Calculated properties

Task: estimate the HSE06 result for hexagonal Ca12Sb3(BO3)4As in P63/mmc, #194.
Answer: computed energy gap 2.9 eV

Task: estimate the G0W0 with spin-orbit coupling result for orthorhombic HfGe4O10 in Pbcn, #60.
Answer: computed energy gap 4.8 eV

Task: estimate the r2SCAN result for tetragonal Pt3Ga2Si4 in P4/mbm, #127.
Answer: computed energy gap 0.0 eV

Task: estimate the G0W0 with spin-orbit coupling result for orthorhombic GaAsO4 in Imma, #74.
Answer: computed energy gap 4.4 eV

Task: estimate the HSE06 result for tetragonal Ba8As2S5 in I4/mmm, #139.
Answer: computed energy gap 0.0 eV

Q: What does HSE06 give for rhombohedral Be3B2O3N2 in R3m, #160?
A: The computed energy gap is 7.5 eV.

Task: estimate the HSE06 result for rhombohedral K4BeAs2 in R-3m, #166.
Answer: computed energy gap 1.6 eV

Q: What does HSE06 give for monoclinic Sr4Pb3Cu2S8 in C2/m, #12?
A: The computed energy gap is 1.6 eV.

Task: estimate the r2SCAN+rVV10 result for MgScInS4 in P2/c.
Answer: computed energy gap 2.0 eV

Q: What does HSE06 give for Ba3Lu4O9 in R32?
A: The computed energy gap is 4.8 eV.
In the lab, Ba3Lu4O9 (R3) shows a band gap of 5.64 eV (powder, diffuse reflectance).

Q: What does r2SCAN give for Ta2FeOsAl2 in Cmcm?
A: The computed energy gap is 0.0 eV.

Task: estimate the r2SCAN0 result for monoclinic Li11Mg2Ga5Al6O24 in C2/m, #12.
Answer: computed energy gap 8.3 eV

Task: estimate the G0W0 with spin-orbit coupling result for tetragonal Zn2SnGeP4 in I-4, #82.
Answer: computed energy gap 1.9 eV

Task: estimate the HSE06 result for orthorhombic MoO3 in Pnma, #62.
Answer: computed energy gap 3.5 eV
Experimentally, it has a band gap of 3.2 eV (orthorhombic alpha-MoO3).

Task: estimate the HSEsol result for monoclinic Pb31TeSe32 in Cm, #8.
Answer: computed energy gap 0.5 eV

Task: estimate the r2SCAN result for orthorhombic Pm2Zr2O7 in Ama2, #40 (remark: 4f levels left out).
Answer: computed energy gap 4.4 eV